Simulation summary

HfMo3C3 [Pm-3m] was studied in r2SCAN, where its formation energy equals -0.26 eV per atom.

Zr18O4N17 [C2/m] was studied in PBEsol, where its formation energy equals -2.07 eV per atom.

Within r2SCAN+rVV10, In₁₇Cu₅Se₂₈ [P1, #1] is found to have a formation energy of -0.59 eV per atom.

Within r2SCAN+rVV10, AcO [R3̄m, #166] is found to have a formation energy of -2.95 eV per atom.

InCsBr₃ [P2₁/c, #14] was studied in HSE06+D3, where its formation energy equals -1.37 eV per atom.

coesite (SiO₂) was studied in r2SCAN, where its formation energy equals -3.00 eV per atom. As measured, it has a formation enthalpy of -907.6 kJ/mol (coesite, 298 K, assessed for consistency with phase equilibria).

Sr2CuGa2P3 [P-6m2] was studied in r2SCAN, where its formation energy equals -0.84 eV per atom.

WVNaRb₄O₄F₈ [P2₁/m, #11] was studied in r2SCAN+rVV10, where its formation energy equals -2.95 eV per atom.

Nb₂Hf₇RbN₁₀ [R3̄m, #166] was studied in r2SCAN, where its formation energy equals -1.62 eV per atom.

Within r2SCAN, SnNi₆Sb [P4/mmm, #123] is found to have a formation energy of -0.12 eV per atom.

Hf6O11F2 [P-1] was studied in r2SCAN, where its formation energy equals -3.79 eV per atom.

TaLu₃O₇ [P1̄, #2] was studied in r2SCAN, where its formation energy equals -3.67 eV per atom.

Pt₃Mg [R3̄m, #166] was studied in r2SCAN, where its formation energy equals -0.43 eV per atom. Experimentally, Pt3Mg (Pm-3m) has a formation enthalpy of -178 kJ/mol (at 298 K, by solution calorimetry).

Within r2SCAN+rVV10, AgAc₂S [Cmcm, #63] is found to have a formation energy of -1.26 eV per atom.

Within r2SCAN, Sn5B2O13 [P2] is found to have a formation energy of -1.98 eV per atom.

Sc₂GeTe [R3̄m, #166] was studied in r2SCAN, where its formation energy equals -1.18 eV per atom.

AgY₄Li₃Se₈ [R3̄m, #166] was studied in r2SCAN, where its formation energy equals -1.82 eV per atom.

Within r2SCAN, Zr4NbHgCdTlB8 [P3m1] is found to have a formation energy of -0.76 eV per atom.

Zn₅Sr [P6/mmm, #191] was studied in r2SCAN, where its formation energy equals -0.23 eV per atom.

Within r2SCAN, MgCu2-type Mo₂Hf is found to have a formation energy of -0.17 eV per atom. In experiments on it, the formation enthalpy is -19.2 kJ/mol, or -0.06633 eV/atom (powder, high-temperature direct synthesis calorimetry).

ReLaB₄ [Pbam, #55] was studied in r2SCAN+rVV10, where its formation energy equals -0.50 eV per atom.

Within r2SCAN, Co₂Tl₂O₇ [Fd3̄m, #227] is found to have a formation energy of -0.94 eV per atom.

Within r2SCAN+rVV10, PaTh₆YBa₂₄S₅₆ [Amm2, #38] is found to have a formation energy of -2.03 eV per atom.

Pa₃YN₄ [P4/nmm, #129] was studied in PBEsol, where its formation energy equals -1.78 eV per atom.